{"formula": "CoBO3", "sg": "R-3c, no. 167", "case": "temperature: 300", "xc": "Boltzmann equation in PBEsol", "average lattice thermal conductivity at room temperature from the Boltzmann transport equation (PBEsol) [W/(m K)]": 58.61, "smallest principal value of the PBEsol BTE lattice thermal conductivity tensor at room temperature [W/(m K)]": 56.10, "PBEsol-BTE phonon thermal conductivity anisotropy factor (maximum/minimum) at room temperature": 1.07, "phonon ⟨Γ/ω⟩ at room temperature (PBEsol, BTE) [%]": 0.57, "κC/(κP + κC) at room temperature (PBEsol phonon BTE) [%]": 0.54}
{"formula": "Er2HfS5", "sg": "C2/m, no. 12", "case": "temperature: 300", "xc": "Boltzmann equation in PBEsol", "average lattice thermal conductivity at room temperature from the Boltzmann transport equation (PBEsol) [W/(m K)]": 4.99, "smallest principal value of the PBEsol BTE lattice thermal conductivity tensor at room temperature [W/(m K)]": 1.84, "PBEsol-BTE phonon thermal conductivity anisotropy factor (maximum/minimum) at room temperature": 3.92, "phonon ⟨Γ/ω⟩ at room temperature (PBEsol, BTE) [%]": 2.20, "κC/(κP + κC) at room temperature (PBEsol phonon BTE) [%]": 3.00}
{"formula": "MgHg2ZnTe4", "sg": "I-42m", "case": "temperature: 300", "xc": "Boltzmann equation in PBEsol", "average lattice thermal conductivity at room temperature from the Boltzmann transport equation (PBEsol) [W/(m K)]": 1.43, "smallest principal value of the PBEsol BTE lattice thermal conductivity tensor at room temperature [W/(m K)]": 1.09, "PBEsol-BTE phonon thermal conductivity anisotropy factor (maximum/minimum) at room temperature": 1.45, "phonon ⟨Γ/ω⟩ at room temperature (PBEsol, BTE) [%]": 3.47, "κC/(κP + κC) at room temperature (PBEsol phonon BTE) [%]": 5.07}
{"formula": "α-Si3N4", "sg": "P31c, no. 159", "case": "temperature: 300", "xc": "Boltzmann equation in PBEsol", "average lattice thermal conductivity at room temperature from the Boltzmann transport equation (PBEsol) [W/(m K)]": 115.34, "smallest principal value of the PBEsol BTE lattice thermal conductivity tensor at room temperature [W/(m K)]": 102.75, "PBEsol-BTE phonon thermal conductivity anisotropy factor (maximum/minimum) at room temperature": 1.37, "phonon ⟨Γ/ω⟩ at room temperature (PBEsol, BTE) [%]": 0.22, "κC/(κP + κC) at room temperature (PBEsol phonon BTE) [%]": 0.44, "lab value": "thermal conductivity 59 W/(m K) (300 K)"}
{"formula": "BeGeP2", "sg": "I-42d, no. 122", "case": "temperature: 300", "xc": "Boltzmann equation in PBEsol", "average lattice thermal conductivity at room temperature from the Boltzmann transport equation (PBEsol) [W/(m K)]": 57.35, "smallest principal value of the PBEsol BTE lattice thermal conductivity tensor at room temperature [W/(m K)]": 56.97, "PBEsol-BTE phonon thermal conductivity anisotropy factor (maximum/minimum) at room temperature": 1.02, "phonon ⟨Γ/ω⟩ at room temperature (PBEsol, BTE) [%]": 0.24, "κC/(κP + κC) at room temperature (PBEsol phonon BTE) [%]": 0.32}
{"formula": "Zn2Pt2SnO8", "sg": "Pnnm, no. 58", "case": "temperature: 300", "xc": "Boltzmann equation in PBEsol", "average lattice thermal conductivity at room temperature from the Boltzmann transport equation (PBEsol) [W/(m K)]": 13.78, "smallest principal value of the PBEsol BTE lattice thermal conductivity tensor at room temperature [W/(m K)]": 6.19, "PBEsol-BTE phonon thermal conductivity anisotropy factor (maximum/minimum) at room temperature": 4.25, "phonon ⟨Γ/ω⟩ at room temperature (PBEsol, BTE) [%]": 1.25, "κC/(κP + κC) at room temperature (PBEsol phonon BTE) [%]": 2.28}
{"formula": "K5AlO4", "sg": "Pbca, no. 61", "case": "temperature: 300", "xc": "Boltzmann equation in PBEsol", "average lattice thermal conductivity at room temperature from the Boltzmann transport equation (PBEsol) [W/(m K)]": 0.81, "smallest principal value of the PBEsol BTE lattice thermal conductivity tensor at room temperature [W/(m K)]": 0.76, "PBEsol-BTE phonon thermal conductivity anisotropy factor (maximum/minimum) at room temperature": 1.15, "phonon ⟨Γ/ω⟩ at room temperature (PBEsol, BTE) [%]": 5.15, "κC/(κP + κC) at room temperature (PBEsol phonon BTE) [%]": 55.68}
{"formula": "Ta7O16(BO3)", "sg": "Pm", "case": "temperature: 300", "xc": "Boltzmann equation in PBEsol", "average lattice thermal conductivity at room temperature from the Boltzmann transport equation (PBEsol) [W/(m K)]": 2.96, "smallest principal value of the PBEsol BTE lattice thermal conductivity tensor at room temperature [W/(m K)]": 1.35, "PBEsol-BTE phonon thermal conductivity anisotropy factor (maximum/minimum) at room temperature": 4.22, "phonon ⟨Γ/ω⟩ at room temperature (PBEsol, BTE) [%]": 5.29, "κC/(κP + κC) at room temperature (PBEsol phonon BTE) [%]": 27.30}
{"formula": "tetragonal SiS2", "sg": "I-42d, no. 122", "case": "temperature: 300", "xc": "Boltzmann equation in PBEsol", "average lattice thermal conductivity at room temperature from the Boltzmann transport equation (PBEsol) [W/(m K)]": 10.53, "smallest principal value of the PBEsol BTE lattice thermal conductivity tensor at room temperature [W/(m K)]": 9.89, "PBEsol-BTE phonon thermal conductivity anisotropy factor (maximum/minimum) at room temperature": 1.19, "phonon ⟨Γ/ω⟩ at room temperature (PBEsol, BTE) [%]": 0.66, "κC/(κP + κC) at room temperature (PBEsol phonon BTE) [%]": 1.17}